Computed values

According to DFT (PBEsol), half-Heusler ScNiSb has a mean atomic volume of 18.2 Å3/atom.
At the DFT (PBEsol) level, TaSi4C5 in P3m1, No. 156 shows a mean atomic volume of 11.1 Å3/atom.
According to DFT (PBE), hcp elemental tin has a mean atomic volume of 27.7 Å3/atom. Measurements on Sn (I41/amd) find a volume of 27.06 Å³/atom (298 K, diffraction).
At the DFT (PBEsol) level, YAlPAs in Pmm2, No. 25 shows a mean atomic volume of 26.3 Å3/atom.
According to DFT (r2SCAN), hexagonal Li3Sb in P63/mmc has a mean atomic volume of 19.7 Å3/atom. In the lab, it shows a volume of 19.88 Å³/atom (diffraction).
According to DFT (PBEsol), Nb2PtPdSi2 in Pmn21, No. 31 (+1% biaxial strain in the (001) plane) has a mean atomic volume of 15.1 Å3/atom.
According to SevenNet-l3i5 (machine-learned potential), HfZr2SiN2 in Amm2 has a mean atomic volume of 17.0 Å3/atom.
According to DFT-LDA, In2Bi2Te3 in R-3m, No. 166 has a mean atomic volume of 30.6 Å3/atom.